| Formula | Space group | Theory | Remark | Calculated band gap E$_g$ [eV] | measured |
|---|---|---|---|---|---|
| LaBa$_2$TlF$_8$ | I$\bar{4}$m2 | r2SCAN | - | 5.27 | - |
| AlYSe$_3$ | Cm | HSE06 | - | 2.13 | - |
| AuCs$_6$Br$_2$Cl$_3$ | C2/m | HSE06 | - | 4.01 | - |
| Bi$_6$ZnO$_{16}$S$_2$ | C2 | HSE06 | - | 4.23 | - |
| LaBO$_3$ | Ama2 | HSE06 | - | 5.91 | - |
| NpPbLi$_2$O$_6$ | R3 | HSE06 | - | 2.64 | - |
| GaInMgS$_4$ | Imma | HSE06 | - | 1.84 | - |
| CsNdHgTe3 | Cmcm | HSE06 | 4f levels left out | 1.70 | - |
| Cu$_3$CaS$_3$ | R$\bar{3}$ | r2SCAN | - | 0.00 | - |
| CaSn3Se4 | Pm | HSE06 | - | 0.62 | - |
| Cu$_3$Gd$_3$Sb$_4$ | I$\bar{4}$3d | HSE06 | - | 0.45 | - |
| Bi2CuO4 | P4/ncc | HSE06 | - | 3.09 | band gap 1.75 eV |
| C$_{13}$H$_8$N$_2$O$_5$ | P$\bar{1}$ | HSE06 | - | 3.77 | - |
| orthorhombic PbSrO$_3$ | Pnma | GW (G0W0 from r2SCAN) | - | 1.57 | band gap 1.76 eV (optical) |
| Eu2GeB2O8 | Pbcn | HSE06 | - | 3.14 | - |
| NpNa$_2$KF$_6$ | R3 | r2SCAN | - | 1.71 | - |